Computed values

With r²SCAN, we obtain for orthorhombic Nb2O6Pb in Pmma a volume of 14.3 Å^3/atom. As measured, Nb2O6Pb (R3m) has a volume of 13.62 Å³/atom (diffraction).

Calculations on WSiC2 in R3m (+1.6% uniaxial strain along [1-100]) with PBEsol yield a volume of 11.6 Å^3/atom.

With PBEsol, we obtain for tetragonal CoF4Rb2 in I4/mmm (ISPIN = 1) a volume of 15.7 Å^3/atom.

Calculations on tetragonal BeMg2Te5Zn2 in I-4m2 with PET-MAD-S 1.6 (machine-learned potential) yield a volume of 29.2 Å^3/atom.

Calculations on tetragonal AlGd3O in P-4m2 (6 GPa) with HSE12s yield a volume of 20.7 Å^3/atom.

Calculations on Sn4Cd2S3Se3 in C2/m (at 6 GPa) with r²SCAN yield a volume of 22.6 Å^3/atom.

Calculations on trigonal Fe2Si in P-3m1 (uniaxial [0001] strain of -1.6%) with LDA yield a volume of 10.0 Å^3/atom.

Calculations on SrSnSb2O8 in C2/m with PBEsol yield a volume of 14.9 Å^3/atom.